Calculated properties

Within PET-MAD-S 1.6+D3(BJ) (machine-learned potential), Ca3AtI5 in #146 is found to have a bulk modulus of 13 GPa.
Ti2BTe in R-3m was studied in PET-OMat-S (machine-learned potential), where its bulk modulus equals 118 GPa.
Within PET-OMAD-S (machine-learned potential), MgZn2Se3 in P3m1 is found to have a bulk modulus of 56 GPa.
MgTaAu2 in #47 was studied in hybrid DFT (HSE06), where its bulk modulus equals 131 GPa.
CsNaZnS2 in #119 was studied in hybrid DFT (HSE06), where its bulk modulus equals 26 GPa.
Ba2SrSc4O9 in #166 was studied in SevenNet-0 (machine-learned potential), where its bulk modulus equals 120 GPa.
Ga2AlPSb2 in Imm2 was studied in DFT-PBEsol, where its bulk modulus equals 61 GPa.
Cu2CdSiS4 in I-42m was studied in DFT (r2SCAN), where its bulk modulus equals 82 GPa.
Within DFT-PBEsol, ZrMo3Ga2C2 in #156 is found to have a bulk modulus of 191 GPa.
Ta3W4Ti in #25 was studied in PET-OMAD-S (machine-learned potential), where its bulk modulus equals 228 GPa.
Within PET-OMAD-S (machine-learned potential), BaAuZn2 in #160 is found to have a bulk modulus of 48 GPa.
CsK2BiF6 in #146 was studied in PET-MAD-S 1.6 (machine-learned potential), where its bulk modulus equals 26 GPa.
Within PET-OMat-S+D3(BJ) (machine-learned potential), Al2Ga4As3Sb3 in #156 is found to have a bulk modulus of 59 GPa.
Within DFT-PBEsol, AlInSi2O7 in #5 is found to have a bulk modulus of 173 GPa.
Within PET-OMAD-S (machine-learned potential), KBaHgAs in #216 is found to have a bulk modulus of 28 GPa.
Within DFT-PBEsol, Ba2Ag5BiSe2S4 in #12 is found to have a bulk modulus of 58 GPa.
Within DFT-PBEsol, Ag2ScGaSSe3 in #1 is found to have a bulk modulus of 56 GPa.
Within PET-OMat-S (machine-learned potential), Au4Ge4BiSb3 in P3m1 (remark: doubtful: it relaxed to a cell whose proportions differ from the given one's by over 8%) is found to have a bulk modulus of 42 GPa.
In2PSb in R3m was studied in DFT-PBEsol, where its bulk modulus equals 51 GPa.
Within DFT-PBEsol, Pb2Zn2STe3 in Pm is found to have a bulk modulus of 40 GPa.
Pb3SSe2 in P-3m1 was studied in DFT-PBEsol, where its bulk modulus equals 56 GPa.
MgHfIrAl in F-43m was studied in PET-OMat-S (machine-learned potential), where its bulk modulus equals 148 GPa.
Within DFT-PBEsol, RbScTe2 in #194 is found to have a bulk modulus of 32 GPa.
Within DFT-PBEsol, IrNiGe4 in P4/mmm is found to have a bulk modulus of 140 GPa.
AgGa4AlS8 in #111 was studied in DFT-PBEsol, where its bulk modulus equals 43 GPa.
Mg4LaAg in #123 was studied in MACE-MPA-0 (machine-learned potential), where its bulk modulus equals 40 GPa.
Pb2AlTaO6 in #148 was studied in hybrid DFT (HSE06), where its bulk modulus equals 191 GPa.
Cu2ZnCl4 in P-42m was studied in DFT (LDA), where its bulk modulus equals 37 GPa.
Sc3Ru2Al in #123 was studied in PET-OMAD-S (machine-learned potential), where its bulk modulus equals 114 GPa.
Sr3MgAg2 in #123 was studied in hybrid DFT (HSE06), where its bulk modulus equals 23 GPa.
Within PET-OMat-S (machine-learned potential), Cu2GeTe3 in P31m is found to have a bulk modulus of 47 GPa.
strontium hydride (SrH2) in #225 was studied in DFT-PBEsol, where its bulk modulus equals 38 GPa. When SrH2 (P63/mmc) is measured, the bulk modulus is 42.4 GPa (extrapolated to zero pressure from above about 7 GPa, at room temperature, by x-ray diffraction under compression, on a powder).